Computed values

[revTPSS] SrMg2Sb2 [C2/m, #12]: V/N = 30.3 Å³ per atom; vs experiment: SrMg2Sb2 (P-3m1): volume = 29.96 Å³/atom (diffraction)
[PBEsol] L12 Pt3Sn [Pm-3m]: ΔEf = -0.40 eV per atom; vs experiment: formation enthalpy = -200 kJ/mol (give or take 0.022, at 298 K, by direct calorimetry)
[GW (G₀W₀@PBE)] H2CdO2 [P-3m1], -2.4% biaxial strain in the (0001) plane: computed E_gap = 3.48 eV; vs experiment: H2CdO2 (P-3m1): band gap = 4.45 eV (nanostructure, 40 nm, optical absorption)
[PBE] NbRuAgAl [I-4m2, #119]: V/N = 16.0 Å³ per atom
[r²SCAN] bcc Ta, +3% equibiaxial strain in (001): intrinsic resistivity at 300 K = 17.7 μΩ·cm; vs experiment: unstrained Ta (Im-3m): resistivity = 13.1 μΩ cm (293 K)
[PBEsol] CaPbF6 [Fm-3m]: V/N = 20.0 Å³ per atom
[PBEsol] K2Se [Fm-3m, #225], at the lattice parameters of K2S: mean NN distance = 3.168 Å, mean Se-site bond distance (CN = 8) = 3.168 Å
[PBE] GaIn2 [Fm-3m, #225], at the lattice parameters of PtIn2: density of states N(E) averaged over approximately EF ± 0.2 eV = 0.453 states/eV per atom
[PBEsol] B2 AuZn [Pm-3m, #221]: density = 14.29 g cm⁻³, mean NN distance = 2.706 Å, unit-cell parameter a = 3.124 Å, mean Au-site bond distance (CN = 8) = 2.706 Å; vs experiment: a = 3.152 Å (CsCl type (B2))
[PBE] ScBO3 [R-3c, #167], at the lattice parameters of LuBO3: mh* (harmonic average over directions) = 1.832 mₑ
[PBE] AuSb2 [Pa-3], at 4 GPa: V/N = 24.8 Å³ per atom; vs experiment: AuSb2 (Pa-3) at ambient pressure: volume = 24.60 Å³/atom (diffraction)
[PBEsol] VNbN2 [P-6m2, #187], at the lattice parameters of HfNbN2: intrinsic resistivity at 300 K = 41.1 μΩ·cm
[PET-OMat-S (machine-learned potential)] WAlN2 [P3m1]: polycrystalline shear modulus in the Voigt-Reuss-Hill approximation = 87.93 GPa, VRH Young's modulus = 234.5 GPa, elastic constant C11 = 333.7 GPa, elastic constant C12 = 184.9 GPa, elastic constant C13 = 149.6 GPa, elastic constant C33 = 495.7 GPa
[PET-OMAD-S (machine-learned potential)] Mg3ZnSe4 [Cm, #8]: aggregate shear-wave velocity VS = 2.004 km s⁻¹, elastic-constant Debye temperature TD = 229.2 K
[PET-OMAD-S (machine-learned potential)] hexagonal LiI: V/N = 31.8 Å³ per atom; vs experiment: LiI (Fm-3m): volume = 27.00 Å³/atom (diffraction)
[PBEsol] GaAlN2 [P4/mmm, #123], +2.4% equibiaxial strain in (001), other strain components zero: mean NN distance = 2.071 Å, minimum first-shell coordination distance d_min of Ga = 2.071 Å, distance from Ga to its farthest first-shell neighbor = 2.119 Å